Calculated properties

rVV10 predicts that BiInSb2Se2Te4 [Pm, No. 6] (remark: without LO-TO splitting) has a maximum zone-center phonon frequency (no LO-TO splitting) of 160 1/cm.

rev-vdW-DF2 predicts that PbBr3 [C2/m, No. 12] (shear strain of +3.38% between the [100] and [010] directions) (remark: without LO-TO splitting) has a maximum zone-center phonon frequency (no LO-TO splitting) of 215 1/cm.

DFT (PBEsol) predicts that VLuO4 [Cmcm, No. 63] (remark: without LO-TO splitting) has a maximum zone-center phonon frequency (no LO-TO splitting) of 935 1/cm. Measurements on VLuO4 (I41/amd) find a highest zone-centre phonon of 901 cm⁻¹ (Raman).

HSE06+D3(BJ) predicts that Zr2SiAsTe2 [P-4m2, No. 115] (remark: without LO-TO splitting) has a maximum zone-center phonon frequency (no LO-TO splitting) of 361 1/cm.